First-principles data

| Crystal | Space group | Case | Theory | Volume per atom [Å³/atom] | observed |
|---|---|---|---|---|---|
| ScAuIn | P-62m | - | DFT (r2SCAN) | 20 | - |
| Mo2Si | I4/mcm | - | DFT (PBEsol) | 14 | - |
| LaFe2Si2 | I4/mmm | - | DFT (PBEsol) | 16 | - |
| MnFe2Sn3 | Cmmm | - | DFT (r2SCAN) | 19 | - |
| ScHf5 | P-62m | - | BEEF-vdW | 23 | - |
| BaPtSn3 | Cmmm | - | r2SCAN+rVV10 | 28 | - |
| TlCu4Te3 | P4/mmm | without spin polarization | DFT (r2SCAN) | 28 | - |
| CuAg3In | Pnma | - | DFT (r2SCAN) | 17 | - |
| Nb27O | I4/mmm | without spin polarization | DFT (r2SCAN) | 18 | - |
| Ti3Fe2Be | P4/mmm | - | DFT (r2SCAN) | 13 | - |
| Al35GeAs36 | P-3m1 | - | DFT (r2SCAN) | 18 | - |
| Ag4CdGe2S7 | Cc | without spin polarization | r2SCAN+rVV10 | 22 | Ag4CdGe2S7 (Cc): volume = 22.37 Å³/atom (diffraction) |
| ScTi2N2 | R-3m | - | DFT (r2SCAN) | 12 | - |
| ZnSnSbP | Cc | - | hybrid DFT (HSE06) | 27 | - |
| Ag2PbTe3 | Imm2 | - | r2SCAN+rVV10 | 34 | - |
| Ca4TiN4 | P-1 | - | DFT (r2SCAN) | 16 | volume = 15.77 Å³/atom (diffraction) |